Simulation summary

Within DFT-r2SCAN, Al₅Mo [P6₃22, No. 182] is found to have a volume of 15 Å³/atom. As measured, Al5Mo (P6322) has a volume of 15.43 Å³/atom (diffraction).

MnTi₆Ge [R3m, No. 160] was studied in DFT-r2SCAN, where its volume equals 16 Å³/atom.

Within DFT-r2SCAN, TiTaN3 [C2/m] is found to have a volume of 12 Å³/atom.

ScCoCuF₇ [C222₁, No. 20] was studied in r2SCAN+U, where its volume equals 12 Å³/atom.